| Compound | Space group | System | Functional | Remark | Result | measured |
|---|---|---|---|---|---|---|
| MgCdZnAs2 | P21/m, #11 | - | r2SCAN+rVV10 | - | highest principal lattice thermal conductivity (LTC) at room temperature from an r2SCAN phonon BTE calculation 1.53 W/m·K | - |
| ordered In0.25Al0.75As | I-42m, #121 | - | r2SCAN+rVV10 | - | highest principal lattice thermal conductivity (LTC) at room temperature from an r2SCAN phonon BTE calculation 25.78 W/m·K | - |
| Si19C4 | P-43n, #218 | temperature: 300 | r2SCAN | - | highest principal lattice thermal conductivity (LTC) at room temperature from an r2SCAN phonon BTE calculation 53.42 W/m·K; average lattice thermal conductivity κ_L at room temperature without isotope scattering (Boltzmann transport equation, r2SCAN) 54.81 W/m·K; four-phonon contribution to the total scattering rate of heat-carrying phonons at room temperature (BTE, r2SCAN) 2.9 %; r2SCAN BTE mean free path Λ_50 at 50% thermal conductivity accumulation at room temperature 528.0 nm; BTE-calculated LTC along the a axis at room temperature using r2SCAN 53.42 W/m·K; phonon thermal conductivity along b at room temperature from r²SCAN Boltzmann transport calculations 53.42 W/m·K | - |
| Tb2CoGeO6 | P21/c, #14 | temperature: 300 | r2SCAN+rVV10 | without scattering by spins | highest principal lattice thermal conductivity (LTC) at room temperature from an r2SCAN phonon BTE calculation 7.53 W/m·K; average lattice thermal conductivity κ_L at room temperature without isotope scattering (Boltzmann transport equation, r2SCAN) 6.92 W/m·K; BTE-calculated LTC along the a axis at room temperature using r2SCAN 6.80 W/m·K; phonon thermal conductivity along b at room temperature from r²SCAN Boltzmann transport calculations 6.44 W/m·K; c-axis κ_lat at room temperature from first-principles Boltzmann transport (r²SCAN) 7.48 W/m·K | - |
| NaYSnTe3 | Imm2, #44 | temperature: 300 | r2SCAN+rVV10 | - | highest principal lattice thermal conductivity (LTC) at room temperature from an r2SCAN phonon BTE calculation 3.28 W/m·K; average lattice thermal conductivity κ_L at room temperature without isotope scattering (Boltzmann transport equation, r2SCAN) 1.91 W/m·K; four-phonon contribution to the total scattering rate of heat-carrying phonons at room temperature (BTE, r2SCAN) 17.6 %; r2SCAN BTE mean free path Λ_50 at 50% thermal conductivity accumulation at room temperature 10.5 nm; BTE-calculated LTC along the a axis at room temperature using r2SCAN 1.51 W/m·K; phonon thermal conductivity along b at room temperature from r²SCAN Boltzmann transport calculations 3.28 W/m·K | - |
| SrPt4P6 | C2/c, #15 | - | r2SCAN | - | highest principal lattice thermal conductivity (LTC) at room temperature from an r2SCAN phonon BTE calculation 15.80 W/m·K | - |
| Te5S | C2, #5 | temperature: 300 | r2SCAN+rVV10 | - | highest principal lattice thermal conductivity (LTC) at room temperature from an r2SCAN phonon BTE calculation 1.88 W/m·K; average lattice thermal conductivity κ_L at room temperature without isotope scattering (Boltzmann transport equation, r2SCAN) 1.34 W/m·K; four-phonon contribution to the total scattering rate of heat-carrying phonons at room temperature (BTE, r2SCAN) 6.9 %; r2SCAN BTE mean free path Λ_50 at 50% thermal conductivity accumulation at room temperature 22.6 nm; BTE-calculated LTC along the a axis at room temperature using r2SCAN 1.27 W/m·K; phonon thermal conductivity along b at room temperature from r²SCAN Boltzmann transport calculations 0.83 W/m·K | - |
| RhTaO4 | I41md, #109 | temperature: 300 | r2SCAN | - | highest principal lattice thermal conductivity (LTC) at room temperature from an r2SCAN phonon BTE calculation 15.50 W/m·K; average lattice thermal conductivity κ_L at room temperature without isotope scattering (Boltzmann transport equation, r2SCAN) 15.20 W/m·K; four-phonon contribution to the total scattering rate of heat-carrying phonons at room temperature (BTE, r2SCAN) 4.3 %; r2SCAN BTE mean free path Λ_50 at 50% thermal conductivity accumulation at room temperature 91.3 nm; BTE-calculated LTC along the a axis at room temperature using r2SCAN 15.04 W/m·K; phonon thermal conductivity along b at room temperature from r²SCAN Boltzmann transport calculations 15.04 W/m·K | - |
| Cu2SiTe2Se | Cmc21, #36 | - | r2SCAN | - | highest principal lattice thermal conductivity (LTC) at room temperature from an r2SCAN phonon BTE calculation 5.17 W/m·K | - |
| ordered Sn0.5Ge0.5Te | R3m, #160 | - | r2SCAN+rVV10 | - | highest principal lattice thermal conductivity (LTC) at room temperature from an r2SCAN phonon BTE calculation 4.61 W/m·K | - |
| vysotskite (palladium(II) sulfide) | - | - | r2SCAN | - | highest principal lattice thermal conductivity (LTC) at room temperature from an r2SCAN phonon BTE calculation 23.61 W/m·K | - |
| CdBe4Te5 | P-4m2 | temperature: 300 | r2SCAN+rVV10 | - | highest principal lattice thermal conductivity (LTC) at room temperature from an r2SCAN phonon BTE calculation 14.08 W/m·K; average lattice thermal conductivity κ_L at room temperature without isotope scattering (Boltzmann transport equation, r2SCAN) 12.23 W/m·K; four-phonon contribution to the total scattering rate of heat-carrying phonons at room temperature (BTE, r2SCAN) 10.6 %; r2SCAN BTE mean free path Λ_50 at 50% thermal conductivity accumulation at room temperature 55.0 nm; BTE-calculated LTC along the a axis at room temperature using r2SCAN 14.08 W/m·K; phonon thermal conductivity along b at room temperature from r²SCAN Boltzmann transport calculations 14.08 W/m·K | - |
| Al2VS4 | P-3m1, #164 | temperature: 300 | r2SCAN+rVV10 | without scattering by spins | highest principal lattice thermal conductivity (LTC) at room temperature from an r2SCAN phonon BTE calculation 32.25 W/m·K; average lattice thermal conductivity κ_L at room temperature without isotope scattering (Boltzmann transport equation, r2SCAN) 22.50 W/m·K; BTE-calculated LTC along the a axis at room temperature using r2SCAN 32.25 W/m·K; phonon thermal conductivity along b at room temperature from r²SCAN Boltzmann transport calculations 32.25 W/m·K; c-axis κ_lat at room temperature from first-principles Boltzmann transport (r²SCAN) 2.39 W/m·K | - |
| ordered Ga0.2Al0.8N | P3m1, #156 | temperature: 300, grain: 20 | r2SCAN | - | highest principal lattice thermal conductivity (LTC) at room temperature from an r2SCAN phonon BTE calculation 187.55 W/m·K; average lattice thermal conductivity κ_L at room temperature without isotope scattering (Boltzmann transport equation, r2SCAN) 149.74 W/m·K; four-phonon contribution to the total scattering rate of heat-carrying phonons at room temperature (BTE, r2SCAN) 2.0 %; r2SCAN BTE mean free path Λ_50 at 50% thermal conductivity accumulation at room temperature 183.1 nm; BTE-calculated LTC along the a axis at room temperature using r2SCAN 187.55 W/m·K; phonon thermal conductivity along b at room temperature from r²SCAN Boltzmann transport calculations 187.55 W/m·K | - |
| La2MgGeO6 | R-3, #148 | temperature: 300 | r2SCAN | - | highest principal lattice thermal conductivity (LTC) at room temperature from an r2SCAN phonon BTE calculation 3.75 W/m·K; average lattice thermal conductivity κ_L at room temperature without isotope scattering (Boltzmann transport equation, r2SCAN) 3.08 W/m·K; four-phonon contribution to the total scattering rate of heat-carrying phonons at room temperature (BTE, r2SCAN) 16.0 %; r2SCAN BTE mean free path Λ_50 at 50% thermal conductivity accumulation at room temperature 5.5 nm; BTE-calculated LTC along the a axis at room temperature using r2SCAN 2.70 W/m·K; phonon thermal conductivity along b at room temperature from r²SCAN Boltzmann transport calculations 2.70 W/m·K | - |
| BiScTeO6 | P212121, #19 | temperature: 300 | r2SCAN | - | highest principal lattice thermal conductivity (LTC) at room temperature from an r2SCAN phonon BTE calculation 2.73 W/m·K; average lattice thermal conductivity κ_L at room temperature without isotope scattering (Boltzmann transport equation, r2SCAN) 2.47 W/m·K; four-phonon contribution to the total scattering rate of heat-carrying phonons at room temperature (BTE, r2SCAN) 4.3 %; r2SCAN BTE mean free path Λ_50 at 50% thermal conductivity accumulation at room temperature 31.4 nm; BTE-calculated LTC along the a axis at room temperature using r2SCAN 2.73 W/m·K; phonon thermal conductivity along b at room temperature from r²SCAN Boltzmann transport calculations 2.33 W/m·K | - |
| CsGaGe28P4 | F-43m, #216 | temperature: 300 | r2SCAN | - | highest principal lattice thermal conductivity (LTC) at room temperature from an r2SCAN phonon BTE calculation 6.11 W/m·K; average lattice thermal conductivity κ_L at room temperature without isotope scattering (Boltzmann transport equation, r2SCAN) 6.43 W/m·K; four-phonon contribution to the total scattering rate of heat-carrying phonons at room temperature (BTE, r2SCAN) 11.4 %; r2SCAN BTE mean free path Λ_50 at 50% thermal conductivity accumulation at room temperature 106.4 nm; BTE-calculated LTC along the a axis at room temperature using r2SCAN 6.11 W/m·K; phonon thermal conductivity along b at room temperature from r²SCAN Boltzmann transport calculations 6.11 W/m·K | - |
| CaCdSi | F-43m | temperature: 300 | r2SCAN+rVV10 | - | highest principal lattice thermal conductivity (LTC) at room temperature from an r2SCAN phonon BTE calculation 4.38 W/m·K; average lattice thermal conductivity κ_L at room temperature without isotope scattering (Boltzmann transport equation, r2SCAN) 4.45 W/m·K; 4ph share of heat-carrying phonon scattering at room temperature in vdW-corrected r2SCAN 10 %; r2SCAN BTE mean free path Λ_50 at 50% thermal conductivity accumulation at room temperature 104.2 nm; BTE-calculated LTC along the a axis at room temperature using r2SCAN 4.38 W/m·K; phonon thermal conductivity along b at room temperature from r²SCAN Boltzmann transport calculations 4.38 W/m·K | - |
| ordered Hf0.5Zr0.5O2 | P21, #4 | - | r2SCAN | - | highest principal lattice thermal conductivity (LTC) at room temperature from an r2SCAN phonon BTE calculation 10.10 W/m·K | - |
| NaGa3N3H | Cmc21 | - | r2SCAN | - | highest principal lattice thermal conductivity (LTC) at room temperature from an r2SCAN phonon BTE calculation 20.44 W/m·K | - |
| zinc telluride (ZnTe) | F-43m, #216 | temperature: 300 | r2SCAN | - | highest principal lattice thermal conductivity (LTC) at room temperature from an r2SCAN phonon BTE calculation 19.07 W/m·K; average lattice thermal conductivity κ_L at room temperature without isotope scattering (Boltzmann transport equation, r2SCAN) 19.89 W/m·K; four-phonon contribution to the total scattering rate of heat-carrying phonons at room temperature (BTE, r2SCAN) 23.0 %; r2SCAN BTE mean free path Λ_50 at 50% thermal conductivity accumulation at room temperature 464.3 nm; BTE-calculated LTC along the a axis at room temperature using r2SCAN 19.07 W/m·K; phonon thermal conductivity along b at room temperature from r²SCAN Boltzmann transport calculations 19.07 W/m·K | thermal conductivity 13.21 W/(m K) (295 K, photopyroelectric diffusivity and effusivity) |
| MgBeO2 | I-42d, #122 | temperature: 300, grain: 20 | r2SCAN+rVV10 | - | highest principal lattice thermal conductivity (LTC) at room temperature from an r2SCAN phonon BTE calculation 34.54 W/m·K; average lattice thermal conductivity κ_L at room temperature without isotope scattering (Boltzmann transport equation, r2SCAN) 34.18 W/m·K; four-phonon contribution to the total scattering rate of heat-carrying phonons at room temperature (BTE, r2SCAN) 2.6 %; r2SCAN BTE mean free path Λ_50 at 50% thermal conductivity accumulation at room temperature 51.8 nm; BTE-calculated LTC along the a axis at room temperature using r2SCAN 34.54 W/m·K; phonon thermal conductivity along b at room temperature from r²SCAN Boltzmann transport calculations 34.54 W/m·K | - |
| Ga2Te3 | Cc | - | r2SCAN+rVV10 | - | highest principal lattice thermal conductivity (LTC) at room temperature from an r2SCAN phonon BTE calculation 3.75 W/m·K | - |
| PtGe3O8 | Cmmm, #65 | temperature: 300 | r2SCAN | - | highest principal lattice thermal conductivity (LTC) at room temperature from an r2SCAN phonon BTE calculation 49.90 W/m·K; average lattice thermal conductivity κ_L at room temperature without isotope scattering (Boltzmann transport equation, r2SCAN) 40.49 W/m·K; four-phonon contribution to the total scattering rate of heat-carrying phonons at room temperature (BTE, r2SCAN) 3.4 %; r2SCAN BTE mean free path Λ_50 at 50% thermal conductivity accumulation at room temperature 88.5 nm; BTE-calculated LTC along the a axis at room temperature using r2SCAN 32.65 W/m·K; phonon thermal conductivity along b at room temperature from r²SCAN Boltzmann transport calculations 34.75 W/m·K | - |